{"compound": "hexagonal AgYO₂", "space_group": "P6̄m2", "system": "started as P3m1", "method": "WC", "enthalpy of formation [eV atom⁻¹]": -2.12}
{"compound": "Fe3Rh", "space_group": "R-3m", "method": "WC", "N(E) within ~0.2 eV of E_F [states/eV per atom]": 0.925, "average Fermi velocity [10⁵ m/s]": 3.673, "degree of spin polarisation around E_F [%]": -1.49, "maximum local spin moment [μB]": 2.536}
{"compound": "spinel Co₂SiO₄", "method": "rigid-ion Morse (force field)", "atomic volume [Å^3/atom]": 9.7, "measured": "Co2SiO4 (Pnma): volume = 10.62 Å³/atom (diffraction)"}
{"compound": "rhombohedral Ga₃In₂NAs₄", "space_group": "R3m", "method": "GGA-PBEsol", "unit cell dimension a [Å]": 3.976, "c [Å]": 49.28, "theoretical density [g/cm3]": 5.555, "average distance from each atom to its closest neighbor [Å]": 2.364}
{"compound": "monoclinic BiSb₃Te₆", "space_group": "Pm", "system": "-2% uniaxial strain along [010]", "method": "PBE+D3(BJ)", "E(ε) − E(0) [meV/atom]": 2.019, "uniaxial tensile stress (negative in compression) [GPa]": -1.014}
{"compound": "wurtzite AlN", "space_group": "P63mc", "method": "HSE", "calculated band gap E_g [eV]": 5.38, "measured": "band gap = 6.2 eV (wurtzite, 298 K)"}
{"compound": "rhombohedral CoIr₂Ru₂", "space_group": "R3m", "method": "PET-OMat-S (machine-learned potential)", "bulk modulus B_0 [GPa]": 277}
{"compound": "tetragonal ordered Na₀.₄Li₀.₆F", "space_group": "I4/mmm", "system": "+3% biaxial strain in the (001) plane", "method": "HSE", "calculated direct gap E_g,dir [eV]": 8.846}
{"compound": "wurtzite BN", "system": "+1.5% uniaxial strain along [11-20]", "method": "non-SCC DFTB (tight binding)", "atomic volume [Å^3/atom]": 6.5, "measured": "unstrained BN (F-43m): volume = 5.91 Å³/atom (diffraction)"}
{"compound": "Cs2LiFeF6", "space_group": "P-3m1", "method": "PBE+U", "unit cell dimension a [Å]": 6.375, "c [Å]": 5.201}
{"compound": "orthorhombic CoLaO₃", "space_group": "Imma", "system": "no spin", "method": "GGA-PBE", "remark": "doubtful", "N(E) within ~0.2 eV of E_F [states/eV per atom]": 0.429}
{"compound": "TiS₂", "system": "freestanding sheet, on the lattice of SnS2", "method": "DFT-LDA", "CBM depth below vacuum [eV]": 5.93}
{"compound": "cubic KCsSiF₆", "space_group": "F4̄3m", "method": "GGA-PBEsol", "unit cell dimension a [Å]": 8.548, "theoretical density [g/cm3]": 3.341, "average distance from each atom to its closest neighbor [Å]": 2.009, "distance from fluorine to the closest atom in its first coordination shell [Å]": 1.712, "largest F–ligand distance in the first coordination shell [Å]": 1.712}
{"compound": "monoclinic GaIn₂Se₃", "space_group": "C2/m", "method": "DFT-LDA", "wavenumber of the lowest-lying optical phonon at the Brillouin zone centre (negative if imaginary) [cm-1]": 35.10}
{"compound": "monoclinic AgKN₂O₄", "space_group": "Cm", "method": "PBE+D3(BJ)", "calculated band gap E_g [eV]": 1.97}
{"compound": "wurtzite ZnS", "method": "PET-OMAD-S (machine-learned potential)", "bulk modulus B_0 [GPa]": 75, "measured": "bulk modulus = 80 GPa (energy-dispersive x-ray diffraction in a diamond anvil cell)"}
{"compound": "cubic Ru₂NbTi", "space_group": "Fm3̄m", "system": "at 5 GPa", "method": "r²SCAN", "average Fermi velocity [10⁵ m/s]": 3.649}
{"compound": "fcc Al", "method": "GGA-PBEsol", "atomic volume [Å^3/atom]": 16.2, "measured": "volume = 16.41 Å³/atom (diffraction)"}
{"compound": "trigonal B₂NP", "space_group": "P3m1", "method": "GGA-PBE", "electron effective mass [m0]": 0.42}
{"compound": "tetragonal MgSnO₂", "space_group": "P4mm", "method": "SevenNet-l3i5 (machine-learned potential)", "remark": "doubtful: it includes the strain energy of another functional's geometry", "enthalpy of formation [eV atom⁻¹]": -1.75}
{"compound": "TiNBr", "space_group": "Cmmm", "system": "at 6 GPa", "method": "GGA-PBEsol", "N(E) within ~0.2 eV of E_F [states/eV per atom]": 0.264}
{"compound": "3R-MoSSe", "space_group": "R3m", "system": "at 3 GPa", "method": "PBE+D3(BJ)", "ΔV/V_0 [%]": -4.688}
{"compound": "rhombohedral ordered Si₀.₅Ge₀.₂₅Sn₀.₂₅", "space_group": "R3m", "system": "+1% uniaxial strain along [0001]", "method": "GGA-PBE", "unit cell dimension a [Å]": 4.106, "c [Å]": 20.55, "theoretical density [g/cm3]": 4.109, "average distance from each atom to its closest neighbor [Å]": 2.483, "distance from germanium to the closest atom in its first coordination shell [Å]": 2.430, "largest Ge–ligand distance in the first coordination shell [Å]": 2.597}
{"compound": "Bi₂Se₂Te", "system": "freestanding sheet, +2% biaxial strain in its plane", "method": "HSE06@PBE", "ionization potential (IP) [eV]": 6.37}
{"compound": "Mg2AsBr", "space_group": "R-3m", "system": "-1% biaxial strain in the (10-10) plane", "method": "PET-OMAD-S (machine-learned potential)", "atomic volume [Å^3/atom]": 22.2}
{"compound": "GeSb₂Se₂Te₂", "system": "freestanding sheet, +2.4% biaxial strain in its plane", "method": "HSEsol", "calculated band gap E_g [eV]": 0.55}
{"compound": "monoclinic ordered WGe₀.₅Si₁.₅", "space_group": "Cm", "method": "GGA-PBEsol", "atomic volume [Å^3/atom]": 13.8}
{"compound": "tetragonal PdAg₂H₂", "space_group": "I4/mmm", "method": "GGA-PBEsol", "N(E) within ~0.2 eV of E_F [states/eV per atom]": 0.182, "Drude ħω_p (rms average over x, y and z) [eV]": 5.096, "free-carrier plasma energy in the ab plane [eV]": 5.556, "c-axis Drude plasma frequency [eV]": 4.023, "direction-averaged resistivity scaling figure of merit (ρ_0λ) [10⁻¹⁶ Ω m²]": 15.30, "(ρλ)_ab [10⁻¹⁶ Ω m²]": 12.06}
{"compound": "trigonal ordered ZnS₀.₅Se₀.₅", "space_group": "P3m1", "system": "+0.5% biaxial strain in the (0001) plane", "method": "r²SCAN", "atomic volume [Å^3/atom]": 21.3}
{"compound": "orthorhombic NbWO₄", "space_group": "Cmmm", "method": "LAK", "N(E) within ~0.2 eV of E_F [states/eV per atom]": 0.476}
{"compound": "AgBiO2", "space_group": "C2/c", "method": "revPBE", "electron effective mass [m0]": 0.49}
{"compound": "MoTe₂", "system": "freestanding sheet, +0.8% biaxial strain in its plane", "method": "WC", "E_vac − E_F [eV]": 4.63}